formula & symmetry & system & method & remark & calculated VBM–CBM gap [eV] & measured \\
\hline
SnSiC2 & P3m1 & - & PBEsol0 & - & 3.43 & - \\
Pt2Cu3 & I4/mmm & - & DFT-PBEsol & - & 0.00 & - \\
α-WO3 & P4/nmm & - & optB88-vdW & - & 0.56 & WO3 (phase not stated): band gap 2.8 eV (orthorhombic) \\
AgSn2 & R-3m & - & DFT-PBE & - & 0.00 & - \\
La2SSe2 & P-6m2 & (10-10)-plane biaxial strain: -2.4% & HSE06@PBE & - & 1.98 & - \\
Ba2SnO4 & I4/mmm & on the lattice of Ba2PbO4 & DFT-PBEsol & - & 1.93 & - \\
CrTiNbN3 & P3m1 & - & MS2 & - & 0.00 & - \\
zinc-blende BP & - & - & WC & - & 1.15 & band gap 2.0 eV (300 K) \\
Fe2CoNi & P2/m & (100)-plane biaxial strain: -1.6% & DFT-PBE & - & 0.00 & - \\
MoW3 & Fm-3m & -1% biaxial strain in the (001) plane & DFT-PBEsol & - & 0.00 & - \\
ordered AlTe0.25Se0.25S0.5 & P3m1 & -1.5% axial strain in the [1-100] direction & r2SCAN+rVV10 & - & 0.28 & - \\
NiAs2 & Fm-3m & +1.5% axial strain in the [110] direction & DFT (LDA) & - & 0.00 & unstrained NiAs2 (β, rammelsbergite, marcasite type, Pnnm): band gap 0.05 eV (ceramic, thermal gap, approximate, from data at 400-500 K, resistivity vs temperature) \\
ordered Sc0.5In0.5N & P4/mmm & - & PBE0+D3(BJ) & - & 2.33 & - \\
TaNbN2 & Cm & +2.4% uniaxial strain along [001] & revPBE & - & 0.00 & - \\
CaGa2Si2O8 & P-3c1 & - & PBEsol0 & - & 6.33 & - \\
In5Al2NAs6 & Imm2 & - & SCAN & doubtful: the gap is so narrow that the bands may be crossed or inverted & 0.11 & - \\
C & Fd-3m & - & DFT-HSE06 & - & 5.33 & band gap 5.45 eV (diamond, undoped) \\
Cs2FCl & R-3m & - & HSE06@PBE & - & 6.34 & - \\
rock-salt HfN & Fm-3m & at 4 GPa & DFT-PBEsol & - & 0.00 & HfN (Fm-3m) at ambient pressure: band gap 0 eV (a metal, no gap) \\
PtS2 & P6_3mc & at the lattice parameters of SnS2 & rev-vdW-DF2 & - & 0.93 & unstrained PtS2 (P-3m1): band gap 0.95 eV (layer-type structure) \\
δ-NbN & - & at the lattice parameters of ZrN & r2SCAN+rVV10 & - & 0.00 & unstrained NbN (Fm-3m): band gap 0 eV (a metal, no gap) \\
h-BN & P63/mmc & -1% uniaxial strain along [1-100] & DFT (LDA) & - & 3.39 & unstrained BN (hexagonal, P63/mmc): band gap 6.4 eV (approximate) \\
SnSi4C5 & P3m1 & +1% uniaxial strain along [1-100] & HSE06@PBE & - & 1.77 & - \\
Gd2O3 & P-4m2 & - & DFT-HSE06 & - & 2.72 & Gd2O3 (bixbyite, Ia-3): band gap 5.3 eV \\
Na4IrO4 & I4/m & - & PW91 & - & 0.00 & - \\
Rb2NiF6 & Fm-3m & - & DFT-HSE06 & - & 4.42 & - \\
YbTe & Fm-3m & - & HSE06+SOC & - & 0.89 & band gap 1.7 eV (lower end of a quoted experimental range) \\
BaAl2HfO6 & P4/mmm & - & DFT-PBE & - & 2.04 & - \\
SnZrO3 & P4mm & - & r2SCANh & - & 2.18 & - \\
ordered LiTa0.5Nb0.5S3 & R3 & (0001)-plane biaxial strain: +1% & RPBE & - & 0.93 & - \\
A-type Sc2O3 & - & - & DFT (LDA) & - & 3.37 & Sc2O3 (Ia-3): band gap 5.7 eV \\
AlPb2TaO6 & Fm-3m & - & DFT-r2SCAN & - & 3.22 & - \\